Benchmark for C14H24CoN2O15P4 (C2/c)

Volume
- calculated, r2SCAN+rVV10: 9.331 Å³/atom
- calculated, rVV10: 9.551 Å³/atom
- lab: 9.67 Å³/atom (293 K, diffraction)